DFT results

Ca2FeTaO6 [Fm-3m]; r²SCAN+U; largest atomic moment: 4.00 μB; magnetisation: 0.00 T; lead of parallel spins over the best other order: -27.2 meV per magnetic atom
CsCu2NbSe4 [Ama2]; r²SCAN+rVV10; volume: 27 Å³ per atom
Rb7LiC48Cl8 [Pm]; r²SCAN+rVV10, under hydrostatic pressure; bulk modulus under hydrostatic pressure: 32 GPa
PaNiSi [P-3m1]; DFT-r2SCAN; shear modulus: 62 GPa; Young's modulus: 163 GPa
LuCuSi [P6_3/mmc]; DFT-r2SCAN; density: 8.50 g/cm³; cohesive energy: 4.98 eV/atom; states at Fermi level: 0.34 per eV per atom
Tl4CdTe3 [Iba2]; DFT-HSE06; theoretical band gap: 0.6 eV
Ni6GeBi3S4 [Cm]; r²SCAN+rVV10; volume: 17 Å³ per atom
Na3Mn2Si2O8 [P1]; DFT-PBE; largest atomic moment: 3.47 μB; magnetisation: 0.50 T; size of the spin polarisation at Fermi level: 100 %; lead of parallel spins over the best other order: 6 meV per magnetic atom
bismuthinite (bismuth sulphide) [Pnma]; DFT-HSE06; theoretical band gap: 2.0 eV; vs measured: band gap 1.3 eV (orthorhombic)
caesium hexafluoroarsenate (CsAsF6) [F-43m]; DFT-HSE06; theoretical least direct gap: 8.55 eV; density: 2.72 g/cm³; energy above competing phases: 15 meV/atom
CoNbCl6 [P312]; r²SCAN+U (remark: the magnetic order is undecided); largest atomic moment: 2.65 μB; magnetisation: 0.00 T; lead of parallel spins over the best other order: 0.0 meV per magnetic atom
Li2Co3I8 [R-3m]; r²SCAN+U; density: 4.80 g/cm³; energy above competing phases: 54 meV/atom
Ti3Co4Si4 [Immm]; DFT-PBE; bulk modulus: 186 GPa
RbKLiAlF6 [F-43m]; DFT-r2SCAN; density: 3.60 g/cm³; energy above competing phases: 15 meV/atom; cohesive energy: 4.67 eV/atom
Cs2LiScAu6 [Fm-3m]; r²SCAN+rVV10; volume: 27 Å³ per atom
HfWO5 [P-1]; DFT-PBE; formation energy: -2.7 eV per atom
Na6Be2O5 [P-1]; DFT-PBE; volume: 13 Å³ per atom
MgZnTi2O6 [R3]; DFT-HSE06; magnetic moment: 0.0 μB per atom
SrCaZr2O6 [Pmc2_1]; DFT-r2SCAN; magnetic moment: 0.0 μB per atom
Th2IrCl2 [P-3m1]; r²SCAN+rVV10; density: 8.59 g/cm³; energy above competing phases: -30 meV/atom; cohesive energy: 6.37 eV/atom; states at Fermi level: 0.58 per eV per atom
cobaltous chromate (CoCrO4) [Cmcm]; DFT-PBE; magnetic moment: 0.0 μB per atom
TcRhGeAs [P2_1/m]; DFT-PBEsol; volume: 15 Å³ per atom
NaCeSe2 [R-3m]; DFT-PBE; volume: 28 Å³ per atom
Cs3V2O5F4 [P-1]; DFT-HSE06; theoretical least direct gap: 4.02 eV
Li7Ni2Cl11 [C2/m]; r²SCAN+U; formation energy: -1.7 eV per atom
Tb2Cu5Zn2 [Cmc21], no spin; DFT-PBE; density: 8.75 g/cm³; states at Fermi level: 0.61 per eV per atom
KBC4N4 [I4_1/a]; DFT-r2SCAN; density: 1.47 g/cm³; energy above competing phases: 403 meV/atom; cohesive energy: 5.69 eV/atom; vs measured: density 1.479 g/cm³ (tetragonal, calculated from X-ray cell)
YZrAu2 [Fm-3m]; DFT-PBE; bulk modulus: 106 GPa
KFeBr3 [Pnma]; DFT-r2SCAN; largest atomic moment: 3.52 μB; magnetisation: 0.00 T; lead of parallel spins over the best other order: -2 meV per magnetic atom; vs measured: ordered moment 3.7 μB (for Fe, neutron diffraction)
BeCN2 [I-4m2]; DFT-r2SCAN; density: 2.15 g/cm³; energy above competing phases: 57 meV/atom; cohesive energy: 5.79 eV/atom
LiTlBe2S4 [I-4]; DFT-HSE06; theoretical band gap: 2.5 eV
Tl2Cu2SnS4 [Ibam]; r²SCAN+rVV10; volume: 22 Å³ per atom; vs measured: volume 22.58 Å³/atom (175 K, diffraction)